Calculated properties

LAK run on orthorhombic GaAl₂PAs₂ (Imm2, #44), (010) face, slab thickness = 12.0 Å finished: EA = 3.9 eV
r2SCAN meta-GGA run on MnP-type platinum silicide, V_Pt×, 32-atom supercell, Si-rich conditions finished: defect formation enthalpy ΔHf = 0.4 eV
DFT (PBE) run on rhombohedral Al₂CS (R3m, #160), (11-20) face, slab thickness = 8.5 Å (remark: doubtful: it includes the strain energy of another functional's geometry) finished: surface formation energy = 1.0 J/m^2
PBE+D3(BJ) run on β-gallium(II) sulfide, 2D form, number of layers: 2 finished: cleavage energy Ecl = 0.3 J/m^2
DFT-LDA run on trigonal InGaNAs (P3m1, #156), (11-20) face, slab thickness = 5.7 Å finished: ionisation energy = 5.4 eV
HSE06@PBE run on gamma-indium monoselenide, 2D form, 1 layer thick finished: ionisation energy = 6.4 eV
PET-OMAD-S+D3(BJ) (machine-learned potential) run on hexagonal Cs₅AgS₃ (P-62m, #189) finished: Voigt–Reuss–Hill shear modulus = 3.87 GPa, E_Hill = 10.73 GPa, C11 = 34.30 GPa, C12 = 29.69 GPa, C13 = 1.04 GPa, C33 = 23.99 GPa
PET-MAD-S 1.6 (machine-learned potential) run on TiGe3O8 (P2) finished: ΔE_mix vs. Pbcn GeO₂ and Pbcn TiO₂ = 11.92 meV per atom
PBE+D3(BJ) run on HfSe2 (P63/mmc) finished: formation energy from the elements = -1.2 eV per atom
SCAN run on HfSeTe, Nb_Hf in a sheet, 25% Nb substitution (remark: doubtful) finished: work function Φ = 4.9 eV
DFT (PBEsol) run on monoclinic Lu₂TaNbO₈ (P2, #3), V_Lu× (site 2 of 2), calculated in a cell of 24 atoms (remark: doubtful: the moment doesn't fit the electron count, so bands are partly filled on this k-mesh) finished: total magnetization of the cell = 1.437 μ_B, max. atomic spin moment ms = 0.214 μ_B
DFT (PBE) run on hexagonal beryllium (Be) (P6₃/mmc, #194), Cᵢ×, calculated in a cell of 36 atoms finished: maximum change in position of a host atom = 0.093 Å
DFT (PBE) run on monoclinic PbSi₂Ge₃ (Cm, #8), Al_Si (site 2 of 4), 12.5% Al substitution finished: density of electronic states g(E) within roughly 0.4 eV on either side of the Fermi level = 0.147 states/eV per atom
AM05 run on monoclinic Be₂₄HfMn (C2/m, #12), Hf_Be× (site 6 of 10), calculated in a cell of 26 atoms finished: density of electronic states g(E) within roughly 0.4 eV on either side of the Fermi level = 0.217 states/eV per atom, spin polarization near the Fermi level = 0.27 %, total magnetization of the cell = 1.494 μ_B, max. atomic spin moment ms = 1.612 μ_B
DFT-LDA run on trigonal In₆AsSb₅ (P3m1, #156), Sb_In× (site 6 of 6), pure-element reservoirs, 36-atom supercell (remark: doubtful: it includes the strain energy of another functional's geometry) finished: defect formation enthalpy ΔHf = 1.4 eV
GLLB-SC run on monoclinic HfZrS₄ (C2/m, #12), 2D form, number of layers: 2 finished: theoretical band gap = 2.3 eV
r2SCAN meta-GGA run on monoclinic TaWN₂ (Cm, #8), (010) face, slab thickness = 7.6 Å finished: density of electronic states g(E) within roughly 0.2 eV on either side of the Fermi level = 0.287 states/eV per atom
PET-OMat-S (machine-learned potential) run on trigonal Ga₅AlP₃Sb₃ (P3m1, #156) finished: formation energy from the elements = -0.2 eV per atom
DFT-LDA run on willemite-II silicon nitride, C_N, 1 of 16 replaced finished: total magnetization of the cell = 1 μ_B, max. atomic spin moment ms = 0.224 μ_B
DFT (PBEsol) run on β-nickel monoaluminide, (110) face, slab thickness = 6.1 Å finished: work function Φ = 4.8 eV [observed: work function = 4.8 eV (single crystal, (110) face)]
DFT-LDA run on tetragonal Al₃In (I4/mmm, #139), Pb_In, 1 of 9 replaced (remark: doubtful) finished: density of electronic states g(E) within roughly 0.4 eV on either side of the Fermi level = 0.392 states/eV per atom
PBEsol+U run on tetragonal Ag₃CrO₄Cl (P4/nmm, #129) finished: theoretical band gap = 1.2 eV
GFN1-xTB (tight binding) run on cubic SnSi₇C₈ (F-43m, #216) (remark: doubtful) finished: direction-averaged hole mass mh (harmonic mean) = 0.842 m0
DFT (PBEsol) run on rhombohedral HfSn₃S₈ (R-3m, #166), Sn_S× (next to 3 Sn), calculated in a cell of 24 atoms finished: theoretical energy gap between occupied and unoccupied states = 0.000 eV